DFT results

## Cu₂In₂Sn [P3̄m1, No. 164]
PET-MAD-S 1.6 (machine-learned potential) results
bulk modulus K: 69 GPa

## Sr2AuN [R-3m], on the lattice of Ca2AuN
DFT-PBEsol results
remark: doubtful: the gap is so narrow that the bands may be crossed or inverted
theoretical bandgap energy: 0.10 eV

## B20 MnSi [P213]
PBEsol+SOC results
net spin moment: 0.49 Bohr magnetons per atom
expt.: saturation moment per atom 0.2 μB (cubic B20, single crystal, SQUID magnetometry)

## anhydrite (CaSO4) [Cmcm], +1.6% uniaxial strain along [100], other dimensions held
PET-OMat-S (machine-learned potential) results
E(ε) − E(0): 1.068 meV per atom
uniaxial stress (+ tensile, − compressive): 1.580 GPa

## Rb₂PdH₆ [Fm3̄m, No. 225], +1.6% uniaxial strain along [110], other dimensions held
M05-2X results
theoretical minimum direct band gap: 6.704 eV

## Cs₂AuBi [Cmcm, No. 63]
DFT-PBEsol results
remark: doubtful
ε∞ (isotropic average): 8.316
n∞ (orientational average): 2.884

## rock-salt BaO [Fm3̄m, No. 225], at 4 GPa
DFT (LDA) results
remark: without LO-TO splitting
highest optical phonon frequency at Γ: 110 cm^-1
expt.: BaO (Fm-3m) at ambient pressure: highest zone-centre phonon 146 cm⁻¹ (infrared TO mode)

## Pd₂Ag₂Zn [I4/mmm, No. 139]
DFT (r2SCAN) results
cell volume per atom: 15.4 Å^3/atom

## ScInAl2N4 [P-4m2], -2.4% biaxial strain in the (100) plane
DFT-PBEsol results
E(ε) − E(0): 15.10 meV per atom
average in-plane normal stress (+ tensile, − compressive): -7.906 GPa

## MgCdZnO₃ [R3m, No. 160]
DFT-PBEsol results
isotropic shear modulus μ (Hill approximation): 28.07 GPa
modulus of elasticity (Hill average): 78.04 GPa
elastic tensor component C11: 157.5 GPa
elastic tensor component C12: 93.56 GPa
elastic tensor component C13: 94.22 GPa

## NaRhF₆ [R3̄, No. 148]
r2SCAN+rVV10 results
enthalpy of formation: -2.01 eV/atom

## MnZn₃Te₄ [P4̄2m, No. 111]
SCAN+rVV10 results
largest single-site spin moment (m_max): 4.298 μ_B

## CuSiO₃ [Pmma, No. 51], -1% biaxial strain in the (001) plane
rVV10 results
remark: not the ground state
net spin moment: 0.20 Bohr magnetons per atom

## La₄O₄TeS [Cmmm, No. 65]
DFT-PBEsol results
cell volume per atom: 20.4 Å^3/atom

## ZnCdN12 [P1]
DFT (r2SCAN) results
lowest zone-centre optic mode frequency (negative when imaginary): 51.46 cm^-1
ε∞ (isotropic average): 2.931
n∞ (orientational average): 1.712

## LuHAt₂ [P6₃/mmc, No. 194], at 1 GPa
HSE06+D3 results
lowest zone-centre optic mode frequency (negative when imaginary): 14.13 cm^-1

## BiSb₃Nb₄O₁₆ [P1, No. 1]
hybrid DFT (HSE06) results
remark: doubtful: the cell isn't fully relaxed
cell volume per atom: 14.1 Å^3/atom

## FeCo₄Pd [P3m1, No. 156], on the lattice of FeCo4Ni
DFT-PBEsol results
remark: without LO-TO splitting
highest optical phonon frequency at Γ: 325 cm^-1

## CrMn2Ni [Fm-3m], +3.6% biaxial strain in the (001) plane
DFT-PBEsol results
remark: doubtful
lowest zone-centre optic mode frequency (negative when imaginary): 201.7 cm^-1

## LiScPtSi [F4̄3m, No. 216], -1% biaxial strain in the (001) plane
DFT (r2SCAN) results
cell volume per atom: 14.6 Å^3/atom

## MgAs4O8 [P-1]
DFT (r2SCAN) results
remark: doubtful
harmonic mean of the directional hole effective masses: 1.514 m_e

## CoNi₅ [P6̄2m, No. 189]
DFT (r2SCAN) results
net spin moment: 0.91 Bohr magnetons per atom

## ZnO [F-43m], +2.4% uniaxial strain along [001]
PBEsol0 results
theoretical bandgap energy: 3.03 eV
expt.: unstrained ZnO (zinc blende, F-43m): band gap 3.27 eV

## Ru₂HfGe₂ [I4/mmm, No. 139]
DFT-PBEsol results
theoretical bandgap energy: 0.00 eV

## CsRb7Te4 [Pm]
SCAN+rVV10 results
enthalpy of formation: -1.15 eV/atom

## zinc-blende SiGe [F-43m], +2.4% biaxial strain in the (110) plane
DFT (r2SCAN) results
lowest zone-centre optic mode frequency (negative when imaginary): 391.7 cm^-1
directionally averaged lattice thermal conductivity κL at 300 K: 106.9 W m⁻¹ K⁻¹
mean κ_lat of the monoisotopic crystal at T = 300 K: 160.9 W m⁻¹ K⁻¹

## ZnHgSe₂ [Cmmm, No. 65]
DFT (r2SCAN) results
theoretical bandgap energy: 0.46 eV

## Cd₂Hg₂ZnS₅ [I4̄m2, No. 119], -0.5% biaxial strain in the (001) plane
DFT (r2SCAN) results
cell volume per atom: 24.3 Å^3/atom

## Pb₂Sn₂S₃Se [R3̄m, No. 166]
hybrid DFT (HSE06) results
theoretical bandgap energy: 0.24 eV

## CdGaSbSe [R3m, No. 160], on the lattice of CdGaAsSe
DFT (r2SCAN) results
lowest zone-centre optic mode frequency (negative when imaginary): 27.28 cm^-1

## Rb2PdS2 [Immm], -0.5% uniaxial strain along [100]
DFT (r2SCAN) results
theoretical bandgap energy: 1.33 eV

## Ca₃ZnO₄ [Pm, No. 6]
mBEEF results
enthalpy of formation: -2.66 eV/atom